Calculated properties

compound; symmetry; system; method; remark; result; measured
BaMg3Zn2; P6/mmm; -; r2SCAN meta-GGA; -; "electrical resistivity of a square nanowire 8 nm wide at 300 K (r2SCAN, with any SOC correction) 34.7 μΩ cm; Drude relaxation time at 300 K (r2SCAN, with any spin-orbit correction) 10.0 fs; electrical resistivity due to phonon scattering at 77 K in the Ziman approximation, using r2SCAN with any correction for spin-orbit interaction 8.35 μΩ cm; Drude plasma frequency from r2SCAN, SOC-corrected where applicable 3.36 eV; d ln ρe-ph/dT at T = 300 K (r2SCAN, SOC-corrected where applicable) 0.350 % per K; ratio of the largest to the smallest principal resistivity 2.60"; -
Sn2O3 (ditin trioxide); R-3; -; HSE06 hybrid DFT; -; calculated E_gap 3.48 eV; -
K3PS4 (potassium tetrathiophosphate); Pnma; -; r2SCAN meta-GGA; -; max. principal κL (300 K, BTE, r2SCAN) 0.60 W/(m K); -
Y2ZrO5; Pnma; -; r2SCAN meta-GGA; -; "crystal density 6.15 g/cm3; formation energy with respect to competing phases 30 meV per atom; atomisation energy per atom 7.34 eV per atom"; -
Y-Zr compound YZr; Pbcm; -; DFT (PBEsol); -; K0 53 GPa; -
As2 Te1 Y3; I4/mmm; -; the Boltzmann equation for a metal (r²SCAN, scaled by Ziman's formula, with PBEsol's spin-orbit correction); -; ρph(77 K) from Ziman's resistivity formula 3.16 μΩ cm; -
La4 S1 Te3 (01-18); R-3m; -; r²SCAN+rVV10; -; electron work function 2.73 eV; -
thallium tin telluride (Tl2SnTe3); Pnma; -; HSE06 hybrid DFT; -; calculated E_gap 0.91 eV; -
SiTe (silicon monotelluride); Cmc2_1; -; HSE06+D3; -; volume per atom 26.4 Å³/atom; -
S3 Se1 Sr4; Pm-3m; -; r2SCAN meta-GGA; -; max. principal κL (300 K, BTE, r2SCAN) 9.07 W/(m K); -
Fe-Pt compound Fe8Pt; I4/mmm; -; r2SCAN meta-GGA; -; volume per atom 12.2 Å³/atom; -
YSi3; I4/mmm; -; r²SCAN+rVV10; -; "rigidity modulus 56 GPa; modulus of elasticity in tension 141 GPa"; -
Pr-Os-Ag compound Pr5Os2Ag; I4/mcm; -; DFT (PBEsol); -; enthalpy of formation -0.06 eV per atom; -
palladium silver antimonide (Pd6Ag3Sb); P2_1/m; -; r2SCAN meta-GGA; -; net spin moment 0.00 μB per atom; -
Ni7Si3; C2/m; -; r2SCAN meta-GGA; -; smallest principal value of the phonon-limited resistivity tensor at 300 K 18.23 μΩ cm; -
Tb3As2S; Immm; (010) surface; r²SCAN+rVV10; -; electron work function 3.00 eV; -
barium indium oxide (Ba3InO); Pm-3m; -; r2SCAN meta-GGA; -; enthalpy of formation -1.40 eV per atom; -
strontium calcium arsenide (Sr2CaAs2); Ibam; -; r²SCAN+rVV10; -; "crystal density 3.82 g/cm3; formation energy with respect to competing phases 56 meV per atom; atomisation energy per atom 3.77 eV per atom"; -
barium chromium oxide (BaCr2O4); Pmmn; -; r2SCAN meta-GGA; -; "maximum local magnetic moment 2.38 Bohr magnetons; saturation magnetic polarisation Js 0.00 T; magnetic energy difference ΔE = E_other − EFM (lowest-energy other order) -35 meV per magnetic atom"; -
ScAlO3 (scandium orthoaluminate); P6_3cm; -; r2SCAN meta-GGA; -; K0 204 GPa; ScAlO3 (orthorhombic perovskite, Pnma): bulk modulus = 232 GPa (298 K)
Cd1 O6 Sn1 Te1; P312; -; HSEsol, of the electrons alone, at long wavelengths; -; "optical anisotropy Δn 0.138; real part of the refractive index 1.904"; -
Dy-Au-Tl compound Dy5AuTl4; P4/mmm; (111) face; r2SCAN meta-GGA; -; surface energy σ 0.95 J/m²; -
Y4S5; I4/m; -; r²SCAN+rVV10; -; "smallest principal plasma frequency ħω_p 3.60 eV; ratio of the two largest principal plasma energies (smaller/larger) 0.74; α_sol (flat surface) 54 %; light transmittance τv of a layer of thickness 10 nm under daylight illumination 89 %; plasmonic figure of merit −ε′/ε″ at 633 nm 0.21; 633 nm reflectivity 27 %"; -
NiPdF6; R-3; wavelength: 589; HSE06 with independent particles, at 589 nm; -; "HSE06 refractive index at 589 nm (for photon energies below the direct gap) 1.95; 589 nm birefringence with the HSE06 hybrid functional (if the photon energy is less than the direct gap) 0.043"; -
scandium iridium gallium germanide (Sc3Ir3GaGe2); P-62m; -; r2SCAN meta-GGA; -; enthalpy of formation -1.03 eV per atom; -
titanium tin oxide (Ti9SnO20); C2/m; -; G0W0 with spin-orbit coupling; -; calculated E_gap 3.48 eV; -
η-TiNi3 (10-11); -; no spin; r2SCAN meta-GGA; -; surface energy σ 2.68 J/m²; -
lanthanum platinum oxide (La2Pt2O7); Fd-3m; -; r2SCAN meta-GGA; -; volume per atom 13.3 Å³/atom; -
tin vanadium oxide (SnV6O12); R-3; -; Meep, on r²SCAN; -; "extinction ratio of the wire grid at 193 nm 34.1 dB; transmittance of the wire-grid polariser at a wavelength of 193 nm 24 %"; -
chalcopyrite silver selenogallate; I-42d; temperature: 300; Boltzmann equation in PBEsol; -; "average phonon thermal conductivity at 300 K from Boltzmann transport with the PBEsol functional 1.05 W/(m K); lowest directional κL at 300 K from the PBEsol phonon Boltzmann transport equation 1.02 W/(m K); κL,max/κL,min at 300 K from the PBEsol phonon BTE 1.05; phonon ⟨Γ/ω⟩ at 300 K (PBEsol, BTE) 4.54 %; relative contribution of phonon coherences to the lattice thermal conductivity at 300 K (BTE, PBEsol) 10.80 %"; thermal conductivity = 1.2 W/(m K) (295 K)
hafnium copper silicide (HfCuSi2); P4/nmm; -; the Boltzmann equation for a metal (r²SCAN, scaled by Ziman's formula, with PBEsol's spin-orbit correction); -; electrical resistivity due to phonon scattering at 77 K in the Ziman approximation, using r2SCAN with any correction for spin-orbit interaction 2.33 μΩ cm; -
bismuth gallium sulfide (BiGa2S4); P4/nnc; -; r²SCANh; without LO-TO splitting; highest Γ-point phonon frequency 406 cm-1; -